DFT results

We ran DFT-PBE on tetragonal CsBrF in I4/mmm (-0.75% biaxial strain parallel to (001)) and found that its cell volume per atom is 30.1 Å³/atom.
When trigonal niobium vanadium nitride (Nb2VN3) in P-3m1 (under 1.5 GPa pressure) is calculated with DFT-PBEsol, the cell volume per atom is 9.8 Å³/atom.
When ZrPtSi in P4222 is calculated with DFT-PBEsol, the cell volume per atom is 19.0 Å³/atom. Experiment gives ZrPtSi (Pnma) a volume of 16.17 Å³/atom (295 K, diffraction).
We ran r2SCAN+rVV10 on SnZr2SiO8 in Cmm2 and found that its cell volume per atom is 11.2 Å³/atom.
When 27R-SiC (-0.8% uniaxial deformation along [11-20]) is calculated with DFT-PBEsol, the cell volume per atom is 10.3 Å³/atom. Experimentally, unstrained SiC (27-layer polytype, R3m) has a volume of 10.34 Å³/atom (diffraction).
When zinc blende ZnS in F-43m (under 2 GPa pressure) is calculated with Stillinger-Weber (force field), the cell volume per atom is 19.3 Å³/atom. Measurements on ZnS (F-43m) at ambient pressure find a volume of 19.78 Å³/atom (diffraction).
We ran DFT-PBE on rhombohedral CdSiN2 in R3m (under 16 GPa pressure) and found that its cell volume per atom is 11.4 Å³/atom.
When Ni2InSn in Fm-3m is calculated with DFT-PBEsol, the cell volume per atom is 15.1 Å³/atom.
When orthorhombic potassium gold sulfide (KAuS5) in Ibam is calculated with DFT-PBE, the cell volume per atom is 27.8 Å³/atom. In the lab, it shows a volume of 24.59 Å³/atom (diffraction).
We ran DFT-PBE on monoclinic tantalum niobium oxide (TaNbO5) in Cm (-1.5% biaxial strain parallel to (001)) and found that its cell volume per atom is 18.2 Å³/atom.
We ran DFT-PBEsol on cubic Ta-Mo compound TaMo in Pm-3m and found that its cell volume per atom is 16.3 Å³/atom.
When PbZrO3 in I4/m is calculated with MACE-MPA-0 (machine-learned potential), the cell volume per atom is 18.2 Å³/atom. Experimentally, PbZrO3 (Pbam) has a volume of 14.25 Å³/atom (300 K, diffraction).
We ran Stillinger-Weber (force field) on trigonal ordered Cd0.5Hg0.5Se0.5Te0.5 in P3m1 and found that its cell volume per atom is 30.9 Å³/atom.
We ran PET-OMAD-S (machine-learned potential) on rhombohedral yttrium scandium indium nitride (Y2Sc2InN5) in R3m (-2.25% uniaxial deformation along [0001]) and found that its cell volume per atom is 12.5 Å³/atom.
When trigonal ordered AlSe0.75S0.25 in P3m1 (+1% uniaxial deformation along [11-20]) is calculated with r2SCAN+D3(BJ)-ATM, the cell volume per atom is 24.4 Å³/atom.
When tetragonal ordered In0.2Ga0.8Sb in I-4m2 is calculated with PBE+D3, the cell volume per atom is 31.0 Å³/atom.